formula  symmetry  system  functional  remark  result  experimental value
AlNiMnW  F4̄3m  +4.5% shear strain between [001] and [110]  DFT-PBEsol  -  DOS near E_F (about ±0.2 eV) 1.163 states/eV per atom; average v_F 2.490 10⁵ m/s; E_strain 9.492 meV atom⁻¹; shear stress component 5.407 GPa  -
Ba4SeSH4  Cmmm  -  DFT-PBEsol  -  ΔE_f -1.13 eV atom⁻¹  -
IrSiGe  Pmn2₁  -  DFT (r2SCAN)  without LO-TO splitting  ω_max(Γ) 444 cm⁻¹  -
ordered TaAs₀.₅P₀.₅  Pmc2₁  -  DFT-PBEsol  -  Θ_D (elastic) 381.9 K  -
ordered Mg₀.₂₅Cd₀.₇₅Se₀.₇₅Te₀.₂₅  P3m1  -  hybrid DFT (HSE06)  -  calculated VBM–CBM gap 1.15 eV  -
Sn₃Pt₃Zr₂Hf  Amm2  -  PET-OMAD-S (machine-learned potential)  without LO-TO splitting  ω_max(Γ) 204 cm⁻¹  -
BaAuZn2Sn  I4mm  -  HISS  -  calculated VBM–CBM gap 0.00 eV  -
Ga₂CuHf  P4/mmm  -  DFT (LDA)  -  volume 14.9 A^3/atom  -
AuPtRhSc  Pmmm  -  hybrid DFT (HSE06)  -  calculated VBM–CBM gap 0.00 eV  -
ZrSi₂C₃  Imm2  -3.6% biaxial strain in the (100) plane, other dimensions held  B3LYP  -  calculated lowest direct bandgap 1.474 eV  -
ScSr₂SbO₆  I4/m  +1.6% biaxial strain in the (110) plane  DFT (r2SCAN)  -  static dielectric constant 22.6  unstrained ScSr2SbO6 (tetragonal): static permittivity 12.5 (at 1 MHz)
SrHfPd2  P4/mmm  -  hybrid DFT (HSE06)  -  DOS near E_F (about ±0.2 eV) 0.449 states/eV per atom; average v_F 5.246 10⁵ m/s; G_VRH 32.61 GPa; Hill-averaged Young's modulus 85.79 GPa; second-order elastic constant C11 143.8 GPa; second-order elastic constant C12 56.00 GPa  -
GaCu₂Pt₂Ni  P2/m  -  hybrid DFT (HSE06)  -  volume 13.1 A^3/atom  -
ordered AgCuAl₃.₅In₀.₅  Fmm2  -  PET-OMat-S (machine-learned potential)  -  polycrystalline shear wave velocity 2.494 km/s; Θ_D (elastic) 316.9 K  -
zinc-blende AlAs  -  -1.5% biaxial strain in the (001) plane  HSE06+BSE  -  589 nm refractive index with excitonic contributions included 3.382  unstrained AlAs (F-43m): refractive index 2.98 (at 870 nm)
In₃Sc₆PN₂  C2/m  -  PET-OMat-S (machine-learned potential)  -  G_VRH 53.62 GPa; Hill-averaged Young's modulus 131.9 GPa; highest Γ-point phonon frequency of the simulation cell 441.7 cm⁻¹; E_mix (ref. Sc₂InN and Sc₂InP, both R3̄m) 38.07 meV atom⁻¹; polycrystalline Poisson's ratio ν (Hill average) 0.230; longitudinal sound velocity v_l (polycrystalline) 5.573 km/s  -
GaPd₂Pt  P4/mmm  -  hybrid DFT (HSE06)  -  bulk modulus B_0 193 GPa  -
CuNiRuTa  Pmmm  -  hybrid DFT (HSE06)  -  lowest zone-center optical phonon frequency (negative if imaginary) 130.7 cm⁻¹  -
WRuN  Imma  -  r2SCAN+SOC  -  ΔE_f 0.11 eV atom⁻¹  -
monoclinic Cu₂GeS₃  Cc  +1% biaxial strain in the (010) plane  GLLB-SC  -  calculated VBM–CBM gap 0.92 eV  unstrained Cu2GeS3 (Cc): band gap 1.65 eV (powder, 295 K, quantum-efficiency edge)
Ir₂Ti₃Si₃  P6̄2m  on the lattice of Ti3Ir2Ge3  hybrid DFT (HSE06)  -  DOS near E_F (about ±0.2 eV) 0.560 states/eV per atom  -
Au₃Ca₂  P3̄m1  -  hybrid DFT (HSE06)  without LO-TO splitting  ω_max(Γ) 191 cm⁻¹  -
ordered Hg₀.₄Mg₀.₆S₀.₆Te₀.₄  R3m  -  DFT-PBEsol  without LO-TO splitting  ω_max(Γ) 363 cm⁻¹  -
VCsCl₆  C2/m  -  DFT-PBEsol  -  lowest zone-center optical phonon frequency (negative if imaginary) 31.42 cm⁻¹  -
SiO₂  I4̄  -  DFT (LDA)  doubtful: it includes the strain energy of another functional's geometry  ΔE_f -3.13 eV atom⁻¹  SiO2 (crII): formation enthalpy -910.7 kJ/mol, or -3.1463 eV/atom (298.15 K)
Sc₂GeTe  R3m  -  PET-MAD-S 1.6 (machine-learned potential)  -  second-order elastic constant C44 41.51 GPa; polycrystalline Poisson's ratio ν (Hill average) 0.246; longitudinal sound velocity v_l (polycrystalline) 4.706 km/s; polycrystalline shear wave velocity 2.730 km/s; Θ_D (elastic) 314.5 K  -
zinc-blende BeO  -  -1% biaxial strain in the (110) plane  MS-B86bl  -  calculated VBM–CBM gap 7.31 eV  unstrained BeO (wurtzite, P63mc): band gap 10.6 eV
corundum-type In₂S₃  -  -2% biaxial strain in the (11-20) plane  DFT-PBEsol  without LO-TO splitting  ω_max(Γ) 348 cm⁻¹  unstrained In2S3 (beta, I41/amd): highest zone-centre phonon 368 cm⁻¹ (300 K, Raman)
Al2HfO5  Cmcm  -  r2SCAN+D3(BJ)  -  highest Γ-point phonon frequency of the simulation cell 873.3 cm⁻¹  -
Al₄IrTi  Cmmm  -  HISS+SOC  -  volume 18.1 A^3/atom  -
ordered LiBa₀.₅Ca₀.₅Sb₀.₂₅As₀.₇₅  Cm  -  DFT-PBEsol  doubtful: it relaxed to a cell whose proportions differ from the given one's by over 8%  longitudinal sound velocity v_l (polycrystalline) 4.435 km/s; polycrystalline shear wave velocity 2.729 km/s; Θ_D (elastic) 311.3 K  -
ordered Ga₀.₅Al₀.₅P  R3m  -  rSCAN  -  volume 20.5 A^3/atom  -